Computed values

With r2SCAN, we obtain for Sc-doped wurtzite AlN with Sc on 41.7% of cation sites ((0001)-oriented film at -1% biaxial strain, single Al₂₈Sc₂₀N₄₈ special quasirandom structure) (remark: not checked against measurements) a lattice parameter a of 3.274 Å and a lattice constant c of 5.080 Å.

With PBEsol, we obtain for wurtzite AlN with 12.5% Be and 12.5% Si on the cation sublattice (unstressed, disorder represented by a single Al₃₆Be₆Si₆N₄₈ quasirandom cell) (remark: not checked against measurements) a lattice parameter a of 3.061 Å and a lattice constant c of 4.907 Å.

Calculations on anatase TiO₂ co-doped with 1 In and 1 P on Ti sites per 8 formula units (minimum-energy configuration among those tried, stress σ = 0, SG Cm, ideal anatase axes a ≤ b) with PBEsol (remark: not checked against measurements) yield a lattice parameter a of 3.649 Å, a b lattice parameter of 3.775 Å, a lattice parameter c of 10.016 Å, a Vf.u. of 34.49 Å3 and a maximum lattice angle deviation from 90° of 0.3 degrees.

Calculations on ZrO₂:(Lu,Ta) in the polar Pca2₁ phase, on 3.12% and 3.12% of cation sites respectively (unstressed, disorder represented by a single Zr₃₀LuTaO₆₄ quasirandom cell) with HSE06 (remark: not checked against measurements) yield a lattice parameter a of 5.270 Å, a unit-cell parameter b of 5.058 Å and a lattice constant c of 5.085 Å.

Calculations on layered hexagonal (held flat) GaN with Sc on 41.7% of the cation sites, with the dopants filling adjacent basal planes in turn (stress-free, Ga28Sc20N48 cell) with r2SCAN yield a lattice parameter a of 3.535 Å and a lattice constant c of 4.424 Å.

Calculations on Y-doped wurtzite GaN with Y on 16.7% of cation sites ((0001)-oriented film at +1% biaxial strain, single Ga₄₀Y₈N₄₈ special quasirandom structure) with PBEsol (remark: not checked against measurements) yield a lattice parameter a of 3.320 Å and a lattice constant c of 5.207 Å.

With PBEsol, we obtain for a rutile TiO₂ supercell (16 formula units) with 1 Al substituting for Ti and 1 F for O (most stable of the configurations tested, unstressed, monoclinic Cm, axes as in ideal rutile with a ≤ b) (remark: not checked against measurements) a lattice parameter a of 4.587 Å, a b lattice parameter of 4.587 Å, a lattice parameter c of 2.936 Å, a Vf.u. of 30.89 Å3 and a maximum lattice angle deviation from 90° of 0.5 degrees.

With r2SCAN, we obtain for wurtzite AlN with Sr on 25% of the cation sites and Hf on 25% of the cation sites (stress-free, one quasi-random Al24Sr12Hf12N48 cell) (remark: not checked against measurements) a lattice parameter a of 3.457 Å and a lattice constant c of 5.283 Å.

Calculations on layered hexagonal (held flat) AlN with B on 6.25% of the cation sites (stress-free, one quasi-random Al45B3N48 cell) with r²SCAN+rVV10 (remark: not checked against measurements) yield a lattice parameter a of 3.224 Å and a lattice constant c of 4.244 Å.

Calculations on the polar o-phase of HfO₂ (space group Pca2_1) doped with Mo at 12.5% of cation sites and charge-balanced by vacancies on 6.25% of cation sites (unstressed, disorder represented by a single Hf₂₆Mo₄O₆₄ quasirandom cell) with PBEsol (remark: not checked against measurements) yield a lattice parameter a of 5.257 Å, a unit-cell parameter b of 4.998 Å and a lattice constant c of 5.050 Å.

With r2SCAN, we obtain for Ga-doped wurtzite Al₀.₆₇Sc₀.₃₃N with Ga on 8.33% of cation sites ((0001)-oriented film at 0% biaxial strain, single Al₂₈Sc₁₆Ga₄N₄₈ special quasirandom structure) (remark: not checked against measurements) a lattice parameter a of 3.268 Å and a lattice constant c of 5.038 Å.

With PBEsol, we obtain for Ga-doped zinc-blende AlN (66.7% of cations replaced) (unstressed, disorder represented by a single Ga₃₂Al₁₆N₄₈ quasirandom cell) a lattice parameter a of 4.457 Å.

With PBEsol, we obtain for wurtzite AlN with Ga on 16.7% of the cation sites and Lu on 16.7% of the cation sites (stress-free, one quasi-random Al32Ga8Lu8N48 cell) (remark: not checked against measurements) a lattice parameter a of 3.224 Å and a lattice constant c of 5.095 Å.

With r2SCAN, we obtain for LaPt2B in P6222 a lattice parameter a of 5.554 Å and a lattice parameter c of 7.975 Å. As measured, it has a = 5.522, c = 7.898 Å (diffraction).

With PBEsol, we obtain for zinc blende AlN with Y on 33.3% of the cation sites (stress-free, one quasi-random Al32Y16N48 cell) (remark: not checked against measurements) a lattice parameter a of 4.650 Å.

With PBEsol, we obtain for vacancy-compensated Hf-doped zinc-blende Al₀.₇₅Sc₀.₂₅N (Hf on 6.25% and vacancies on 2.08% of cation sites) (unstressed, disorder represented by a single Al₃₂Sc₁₂Hf₃N₄₈ quasirandom cell) (remark: not checked against measurements) a lattice parameter a of 4.536 Å.